1. TaTi9Rh6 (P4/mmm), middle pair: r²SCAN N(E) within ~0.4 eV of EF 0.831 states/eV per atom, defect–defect interaction energy (negative if attractive) 0.043 eV
2. As3GaIn3N (P1), Si atom occupying a Ga lattice site, on 1 of 4 sublattice sites: r2SCAN+SOC N(E) within ~0.4 eV of EF 0.098 states/eV per atom
3. CoCu6Ni4Ru (Cm): r²SCAN N(E) within ~0.4 eV of EF 0.718 states/eV per atom, spin polarization P close to the Fermi level -37.22 %, maximum local spin moment 1.937 Bohr magnetons
4. Ni15SbSn4 (P4/mmm): HSE (remark: doubtful: the average over energy may be far from the value at the Fermi level itself, and can even change the other way) N(E) within ~0.4 eV of EF 0.302 states/eV per atom
5. Ni4P4Sc3 (C2/m), neutral P vacancy (6-fold site), 33-atom host supercell: LDA N(E) within ~0.4 eV of EF 0.421 states/eV per atom
6. La2MgPd2 (P4/mbm), neutral Mg vacancy, 30-atom host supercell: SG4 N(E) within ~0.4 eV of EF 0.727 states/eV per atom
7. Pd5Sn (C2/m): r2SCAN+SOC N(E) within ~0.4 eV of EF 0.728 states/eV per atom
8. AsCu3Te4 (I-42m): HSE N(E) within ~0.4 eV of EF 0.141 states/eV per atom
9. N4Sc4Zr (I4/m), neutral Sc vacancy, 36-atom host supercell: BEEF-vdW N(E) within ~0.4 eV of EF 0.317 states/eV per atom
10. Nb2RuCo3 (P63/mmc), Pd substituting for Ru, 1 in 6: r2SCAN+rVV10 N(E) within ~0.4 eV of EF 1.096 states/eV per atom, spin polarization P close to the Fermi level -9.55 %, M_tot per cell 28.94 Bohr magnetons, maximum local spin moment 1.766 Bohr magnetons
11. MnCu3Al6 (P3m1): rev-vdW-DF2 N(E) within ~0.4 eV of EF 0.367 states/eV per atom, spin polarization P close to the Fermi level -34.78 %, maximum local spin moment 1.464 Bohr magnetons
12. Si3Yb (I4/mmm), neutral Yb vacancy (12-fold site), 64-atom host supercell: r²SCAN (remark: doubtful) N(E) within ~0.4 eV of EF 0.881 states/eV per atom
13. CoY2Zn (Fm-3m), neutral Y vacancy, 32-atom host supercell: GGA-PBEsol N(E) within ~0.4 eV of EF 0.782 states/eV per atom
14. Ba3FeO9Sn2 (P-3m1): r2SCAN+rVV10 N(E) within ~0.4 eV of EF 0.103 states/eV per atom, spin polarization P close to the Fermi level 90.50 %, maximum local spin moment 3.461 Bohr magnetons
15. body-centered cubic vanadium, substitutional Ti atom, 6.25% Ti doping: r2SCAN-L N(E) within ~0.4 eV of EF 1.716 states/eV per atom
16. GaHf3N (Cmcm), neutral interstitial H, 30-atom host supercell: rMS-RPBEl N(E) within ~0.4 eV of EF 0.477 states/eV per atom
17. Al2Cu8Ga (P-1): HSE12 N(E) within ~0.4 eV of EF 0.200 states/eV per atom
18. Au3Ni3Te8 (R-3m): GGA-PBEsol N(E) within ~0.4 eV of EF 0.616 states/eV per atom
19. gamma′-trinickel aluminide (Pm-3m): MS-PBEl N(E) within ~0.4 eV of EF 0.562 states/eV per atom, spin polarization P close to the Fermi level -46.96 %, maximum local spin moment 0.350 Bohr magnetons; vs expt.: ordered moment 0.075 μB (cubic Cu3Au type (L1_2), for Ni, magnetisation)
20. C4TaTi3 (Cmmm), Hf atom occupying a Ti lattice site (site 1 of 2), on 1 of 12 sublattice sites: HSE N(E) within ~0.4 eV of EF 0.178 states/eV per atom
21. Fe3Te4 (R-3), Cl atom occupying a Te lattice site (3-fold site), on 1 of 16 sublattice sites: LDA N(E) within ~0.4 eV of EF 0.854 states/eV per atom, spin polarization P close to the Fermi level 3.51 %, M_tot per cell 21.89 Bohr magnetons, maximum local spin moment 2.123 Bohr magnetons
22. MoPd12Au3 (P4/mmm), Li substituting for Au (site 2 of 2), 1 in 6: WC N(E) within ~0.4 eV of EF 1.021 states/eV per atom
23. Ca2O7Ru2 (I4_1/amd), Se atom occupying a Ru lattice site, on 1 of 8 sublattice sites: LDA N(E) within ~0.4 eV of EF 0.614 states/eV per atom
24. Hf2N4ScZr (P2/m): GGA-PBEsol N(E) within ~0.4 eV of EF 0.284 states/eV per atom